| Formula | Space group | System | Functional | Remark | Result | expt. |
|---|---|---|---|---|---|---|
| rutile-type BeF2 | P42/mnm | - | r²SCAN | - | energy relative to the P3121 phase 248.5 meV per atom | - |
| Mg$_{4}$SnSiO$_{8}$ | F-43m | - | MACE-MPA-0 (machine-learned potential) | without LO-TO splitting | highest optical phonon frequency at Γ 755 cm-1 | - |
| HfO2 | Pca21 | -2% biaxial strain in the (001) plane | PBEsol | - | volume per atom 11 Å³ per atom | unstrained HfO2 (P21/c): volume 11.53 Å³/atom (diffraction) |
| Ru$_{3}$Pt | Imm2 | (001) biaxial strain, ε = +0.75% | PBEsol | - | volume per atom 14 Å³ per atom | - |
| In$_{2}$GaAlN$_{4}$ | Pm | uniaxially strained by +1% along [001] | GFN1-xTB (tight binding) | - | E$_{strained}$ − E$_{unstrained}$ 0.464 meV per atom; longitudinal stress in uniaxial tension (+) or compression (−) 1.001 GPa | - |
| InGa$_{5}$P$_{6}$ | Cm | - | PET-MAD-S 1.6 (machine-learned potential) | - | polycrystalline shear modulus in the Voigt-Reuss-Hill approximation 46.22 GPa; Hill-averaged Young's modulus 115.5 GPa | - |
| WMoN$_{2}$ | P-3m1 | - | rSCAN | - | mean density of states in a window of roughly ±0.2 eV centred on E$_{F}$ 0.420 states/eV per atom; ⟨v$_{F}$⟩ 7.622 10⁵ m/s | - |
| antimony selenoiodide (SbSeI) | Pnma | (100) biaxial strain, ε = -2.4% | PET-OMAD-S+D3(BJ) (machine-learned potential) | - | E$_{strained}$ − E$_{unstrained}$ 6.772 meV per atom; ⟨σ$_{∥}$⟩ (tension positive) -1.732 GPa | - |
| CoPt$_{3}$Si$_{8}$ | Cmmm | fixed CoNi$_{3}$Si$_{8}$ cell | PBE | - | mean density of states in a window of roughly ±0.4 eV centred on E$_{F}$ 0.133 states/eV per atom | - |
| KCo$_{2}$In$_{9}$ | P6/mmm | (10-10) biaxial strain, ε = +1.5% | AM05 | - | mean density of states in a window of roughly ±0.4 eV centred on E$_{F}$ 0.375 states/eV per atom | - |
| SnPbSe$_{2}$ | P4/mmm | - | MACE-MPA-0 (machine-learned potential) | - | enthalpy of formation -0.5 eV/atom | - |
| Ti$_{3}$W$_{3}$C$_{2}$N$_{4}$ | P3m1 | - | MACE-MPA-0 (machine-learned potential) | - | enthalpy of formation -0.8 eV/atom | - |
| ScIn$_{2}$AlO$_{6}$ | R3 | - | LDA | - | m$_{e}$* 0.34 m₀ | - |
| rhombohedral Ni3Se2 | R32 | -1% biaxial strain in the (0001) plane | PBEsol | - | lowest q = 0 optical phonon frequency ν$_{opt}$ (minus sign if imaginary) 159.1 cm-1 | - |
| antifluorite dimagnesium carbide | - | - | PBEsol | - | lowest q = 0 optical phonon frequency ν$_{opt}$ (minus sign if imaginary) 375.0 cm-1 | - |
| Sr$_{4}$SiIBr$_{3}$ | P-43m | - | PBE0@PBE | - | calculated E$_{g}$^dir 1.330 eV | - |
| YAgTe$_{2}$ | P-42$_{1}$m | uniaxially strained by +1% along [110] | PBEsol | - | average Poisson strain -0.269 % | - |
| Ta$_{3}$NbO$_{10}$ | Pm | (001)-plane biaxial strain: +3.6%, cell clamped out of plane | PBE | doubtful | directional harmonic mean hole mass ⟨1/m$_{h}$*⟩⁻¹ 4.707 m₀ | - |
| IrCu2 | P-3m1 | -1.5% biaxial strain in the (0001) plane | SCAN | doubtful | ⟨v$_{F}$⟩ 4.748 10⁵ m/s | - |
| Te$_{4}$Se$_{5}$ | P1 | 67% unlike-species pairs, P1 ordering | PBE | doubtful: it includes the strain energy of another functional's geometry | enthalpy of formation 0.0 eV/atom | - |
| YBi2O4Cl | P4/mmm | +0.75% uniaxial strain along [001] | PBE | - | average Poisson strain -0.073 % | - |
| B1 zirconium mononitride | - | - | LAK | - | volume per atom 12 Å³ per atom | volume 11.99 Å³/atom (diffraction) |
| cubic spinel germanium(IV) nitride | - | - | PBE | - | lowest q = 0 optical phonon frequency ν$_{opt}$ (minus sign if imaginary) 142.5 cm-1; relative permittivity ε$_{r}$ (electronic contribution, averaged over directions) 7.063; direction-averaged n(0) 2.658; optical birefringence (extraordinary minus ordinary) 0.000 | refractive index 2.4 (Brillouin scattering combined with laser ultrasonics) |
| W$_{3}$Ti$_{4}$MoSi$_{8}$ | Pm | - | PBEsol | - | volume per atom 14 Å³ per atom | - |
| MnNiAl | P6$_{3}$/mmc | uniaxial [1-100] strain of +2%, laterally clamped | revPBE | - | net magnetic moment μ 1.1 μB per atom | - |
| HfNbCr$_{2}$Mo$_{4}$ | P4/mmm | uniaxially strained by +1% along [001] | PET-OMat-S (machine-learned potential) | - | volume per atom 16 Å³ per atom | - |
| Y$_{3}$Sc$_{3}$AlN$_{7}$ | R3m | - | PET-OMat-S (machine-learned potential) | - | single-crystal elastic constant C44 115.8 GPa | - |
| NbOCl3 | P42/mnm | at 4.5 GPa | LDA | - | m$_{e}$* 0.90 m₀ | - |
| NbNi$_{2}$In | P4/mmm | - | PBEsol | - | mean density of states in a window of roughly ±0.2 eV centred on E$_{F}$ 0.738 states/eV per atom; ⟨v$_{F}$⟩ 3.066 10⁵ m/s | - |
| tungsten triselenide (WSe$_{3}$) | P4/nmm | - | r²SCAN | doubtful: it includes the strain energy of another functional's geometry | enthalpy of formation 0.1 eV/atom | - |
| MnC2O6 | P21/c | +2.4% biaxial strain in the (001) plane, other dimensions held | r2SCAN+D3(BJ) | - | maximum atom-resolved spin moment 3.016 μ_B; E$_{strained}$ − E$_{unstrained}$ 1.298 meV per atom; ⟨σ$_{∥}$⟩ (tension positive) 1.098 GPa | - |
| BaCa$_{3}$O$_{4}$ | C2/m | (010) biaxial strain, ε = -2.25% | PBE+D3(BJ) | - | volume per atom 15 Å³ per atom | - |